Calculations on YTlSeS (No. 186) with HSE06 yield a calculated energy gap of 1.9 eV.

Calculations on VAg2SrS4 (No. 23) with r2SCAN yield a formation enthalpy of -1.0 eV/atom.

Calculations on Mg2Sr6Ba (No. 12) with r2SCAN yield an electric field gradient V_zz at Ba of -5.43 ×10²¹ V/m², an asymmetry parameter η of the Ba EFG tensor of 0.09, a Ba NQCC (absolute value) of 31.0 MHz, a highest NQR transition frequency for Ba of 15.5 MHz, an electric field gradient V_zz at Mg of 0.14 ×10²¹ V/m² and an asymmetry parameter η of the Mg EFG tensor of 0.39.

Calculations on Tl2BiScS4 (P2/m) with r2SCAN+rVV10 yield a m_h* (⊥ ab plane) of 0.29 m0, a m*_h,a of 0.71 m0 and a m_h* (∥ b) of 0.82 m0.

Calculations on Ga5Cu2Ca (No. 71) with r2SCAN yield a Ca-3d N(E_F) per eV per Ca atom of 0.21, a Cu-3d N(E_F) per eV per Cu atom of 0.082, a Ga-4s N(E_F) per eV per Ga atom of 0.071 and a Ga-4p N(E_F) per eV per Ga atom of 0.22.

Calculations on Ag3PdBa2 (No. 69) with r2SCAN yield a first-neighbor distance r(Pd–Ag) of 2.73 Å, a first-neighbor distance r(Ba–Pd) of 3.46 Å and a first-neighbor distance r(Ba–Ag) of 3.50 Å.

When Mo4YNa5O16 (I41/a) is measured, the volume is 14.23 Å³/atom (293 K, diffraction). With r2SCAN, we obtain for Mo4YNa5O16 (No. 88) a volume of 14 A^3/atom.

With r2SCAN, we obtain for In2Au15Ca2 (No. 166) a small-sphere absorption in water over the 400–700 nm range of 24 μm²/μm³ and a small-sphere absorption in water over the 700–1350 nm range of 3.7 μm²/μm³.

Calculations on Ni3Cu (Pm-3m) with r2SCAN + spin-orbit coupling yield a spin magnetization of 0.47 T.

With r2SCAN+rVV10, we obtain for CaCsPS4 (No. 11) a density of states effective mass for electrons of 0.84 m0, a 300 K effective density of conduction-band states N_C of 1.9e+19 cm^-3, an energy difference between the first and second conduction bands of 0.19 eV, a hole mass of 1.7 m0, a hole density-of-states effective mass of 4.6 m0 and a VB effective density of states at 300 K of 2.5e+20 cm^-3.

With HSE06, we obtain for Sr2TiRuO6 (I4/m) a calculated direct band gap of 1.47 eV.

Calculations on ScCuZn2 (Cmcm) with r2SCAN yield a plasma frequency of 4.62 eV, a root mean square (RMS) electron velocity on the Fermi surface of 5.08 ×10⁵ m/s, a ρ_0λ product of 12.5 ×10⁻¹⁶ Ω m², a lowest Drude plasma frequency of 3.95 eV, a maximum Drude plasma frequency of 5.33 eV and a figure of merit ρλ along the optimal transport axis of 9.89 ×10⁻¹⁶ Ω m².